{"formula": "barium tritelluride", "sg": "P-42₁m", "xc": "DFT-HSE06", "mean atomic volume [A^3/atom]": 36}
{"formula": "AgPd₅Te", "sg": "P4/mmm", "case": "point defect Hᵢ", "xc": "DFT-r2SCAN", "Eb of one added H atom [eV]": -0.02, "ΔV_rel(H_i) [Å^3]": 1.9, "change in total magnetic moment of the cell on adding one H atom [μB]": 0.00}
{"formula": "WScO₄", "sg": "P-1", "xc": "r²SCAN+U", "density [g/cm³]": 6.97, "energy above the lowest-energy combination of other phases [meV per atom]": 22}
{"formula": "(101) Zr₂Hf₃Si₄ surface", "sg": "P4₁2₁2", "xc": "DFT-r2SCAN", "γ_surf [J/m2]": 2.0}
{"formula": "(101) GaY₂As surface", "sg": "Cmcm", "xc": "RPBE", "remark": "on (101)", "RPBE activation energy for CO₂ dissociation from the gas phase [eV]": 0.00}
{"formula": "Tl₂Hg₂Te", "sg": "R-3m", "xc": "optB86b-vdW", "computed VBM–CBM gap [eV]": 0.0}
{"formula": "Ga₂Sm", "sg": "P6/mmm", "xc": "r²SCAN+rVV10", "elongation of the equilibrium morphology": 1, "flatness of the equilibrium crystal shape": 1.08, "average surface energy of the equilibrium crystal shape [J/m2]": 1.37, "formation energy of a 5 nm nanoparticle [eV atom⁻¹]": -0.587, "particle sphericity from the Wulff construction": 0.92}
{"formula": "Al₂ScB₆", "sg": "P6/mmm", "xc": "r²SCAN+rVV10", "shear modulus G [GPa]": 112, "modulus of elasticity in tension [GPa]": 283}
{"formula": "GaCs₃O₃", "sg": "P2₁/c", "xc": "DFT-r2SCAN", "density [g/cm³]": 5.25, "energy above the lowest-energy combination of other phases [meV per atom]": -84, "E_coh [eV atom⁻¹]": 3.60}
{"formula": "Ru₆U₂B", "sg": "Fm-3m", "xc": "DFT-r2SCAN", "bulk modulus B0 [GPa]": 260}
{"formula": "CaGdThP₃O₁₂", "sg": "P1", "xc": "an estimate of Ce³⁺'s light (r²SCAN+U ΔSCF and a learned potential's force constants)", "Ce(III) luminescence Stokes shift (est.) [eV]": 0.61, "estimated spectral width of each of the two luminescence bands of trivalent cerium at 300 K [meV]": 312}
{"formula": "ordered CdTe₀.₈S₀.₂", "sg": "R3m", "xc": "DFT-r2SCAN", "bulk modulus B0 [GPa]": 43}
{"formula": "Zn₄RbP₃", "sg": "R-3m", "xc": "DFT-r2SCAN", "density [g/cm³]": 4.43, "energy above the lowest-energy combination of other phases [meV per atom]": 11, "E_coh [eV atom⁻¹]": 2.50}
{"formula": "In₄GeS₄", "sg": "Pa-3", "case": "point defect Zn_Ge", "xc": "the study of a defect (r²SCAN, against HSE06's band edges, with one trapped carrier's self-interaction removed)", "ΔHf of the defect at EF = E_VBM + Eg/2 in its most favorable growth limit [eV]": 2.40}
{"formula": "(0001) ilmenite-type MnZnO₃ surface", "xc": "r²SCAN+rVV10", "H₂O adsorption energy with the functional used in this calculation [eV]": -0.92}
{"formula": "Tl₈Ti₈W₇O₄₀SF₈", "sg": "C2", "xc": "r²SCANh", "magnetic moment [μB per atom]": 0.0}
{"formula": "(11-2) Cu₂Sc₅ surface", "sg": "C2/c", "xc": "DFT-r2SCAN", "workfunction [eV]": 3.5}
{"formula": "ScBiTe₃", "sg": "R3m", "case": "neutral point defect Va_Bi", "xc": "r²SCAN+rVV10", "change in total supercell magnetisation on introducing a vacancy [μB]": 0.00}
{"formula": "PrCuGa3", "sg": "I4mm", "xc": "r²SCAN+rVV10", "elongation of the equilibrium morphology": 1.15, "flatness of the equilibrium crystal shape": 1, "average surface energy of the equilibrium crystal shape [J/m2]": 1.38, "formation energy of a 5 nm nanoparticle [eV atom⁻¹]": -0.401, "particle sphericity from the Wulff construction": 0.94, "{001} Wulff area fraction [%]": 4}
{"formula": "(11-1) ordered Mg₀.₂₅Zn₀.₇₅O surface", "sg": "Cm", "xc": "DFT-r2SCAN", "remark": "with the H2O split", "ΔE_ads(H₂O) at a metal/metalloid cation site [eV]": -1.53, "H₂O adsorption energy minus NH₃ adsorption energy on a metal/metalloid cation [eV]": -0.20}
{"formula": "MgHf3O", "sg": "Cmcm", "xc": "DFT-r2SCAN", "mean atomic volume [A^3/atom]": 18}
{"formula": "Cu2SiO4", "sg": "I41/amd", "xc": "DFT-r2SCAN", "formation energy per atom [eV atom⁻¹]": -1.7}
{"formula": "(11-21) In₃Pd₂Y₃ surface", "sg": "P-62m", "xc": "DFT-r2SCAN", "Ead of H using r²SCAN [eV]": -0.717, "CO adsorption energy (r2SCAN) [eV]": -1.38, "E_ads(H) − E_ads(CO) (r²SCAN) [eV]": 0.67}
{"formula": "Ru₃ZrO₈", "sg": "Immm", "case": "double counting: following, kelvin: 600, wavelength: 633", "xc": "r²SCAN+DMFT at 600 K with no U on the anions", "energy gap of the paramagnetic phase in the DMFT optical-response calculation [eV]": 0.0, "reflectivity at 633 nm (DMFT) [%]": 11, "∫σ_DMFT(ω)dω/∫σ_band(ω)dω for ħω below 0.5 eV [%]": 91, "fraction of incident solar energy absorbed by the flat metal surface in DMFT [%]": 58, "DMFT-calculated visible light transmission (VLT) through a 10 nm metal layer [%]": 74}
{"formula": "CuIrZr₄", "sg": "I422", "xc": "DFT-r2SCAN", "magnetic moment [μB per atom]": 0.0}
{"formula": "(20-1) Cr₂CoSe₄ surface", "sg": "C2/m", "case": "slab: large", "xc": "DFT-r2SCAN", "Ead of Cl using r²SCAN [eV]": -0.15, "H₂O adsorption energy (r2SCAN) [eV]": -0.84, "E_ads(Cl) − E_ads(H₂O) (r²SCAN) [eV]": 0.69}
{"formula": "ordered Hf₀.₂₅Zr₀.₇₅O₂", "sg": "P-1", "xc": "r²SCAN+rVV10", "computed VBM–CBM gap [eV]": 4.2}
{"formula": "Al₂Cu₄Y", "sg": "I4/mmm", "xc": "DFT-r2SCAN", "mean atomic volume [A^3/atom]": 15}
{"formula": "BiLaCaSrO₆", "sg": "Pc", "xc": "r²SCAN+rVV10", "magnetic moment [μB per atom]": 0.0}
{"formula": "Mg₃Li₂Si₂", "sg": "R3m", "xc": "DFT-r2SCAN", "magnetic moment [μB per atom]": 0.0}
{"formula": "(110) HgEu₃O surface", "sg": "Pm-3m", "xc": "DFT-r2SCAN", "γ_surf [J/m2]": 0.7}
{"formula": "Sn₈Be₈SbAs₁₂P₃", "sg": "C2", "xc": "r²SCANh", "mean atomic volume [A^3/atom]": 22}